DFT results

orthorhombic TlHS (Cmc21, no. 36) was studied in HSE06+D3, where its energy of formation equals -0.25 eV/atom. anhydrite (CaSO4) (Cmcm, no. 63) (pH: 7) was studied in a Pourbaix diagram (r2SCAN, with tabulated energies of ions and oxides), where its driving force to decompose in water at pH 7 and 1.23 V equals 0.08 eV per atom, its share of its atoms other than O and H that dissolve or leave as gas at pH 7 and 1.23 V equals 100 % and its volume of the solids with oxygen that it turns into at pH 7 and 1.23 V, over its own equals 0.0. tetragonal Ca3BiF4 (P4/mmm, no. 123) was studied in r2SCAN+rVV10, for the best-conducting or the mean polarisation, where its energy of the lowest plasmon for the best-conducting or the mean polarisation equals 2.50 eV. Within anisotropic Eliashberg theory in PBEsol, rhombohedral RuPtIn2Sn2 (R-3m, no. 166) is found to have a superconducting temperature by anisotropic Eliashberg theory of 2.4 K.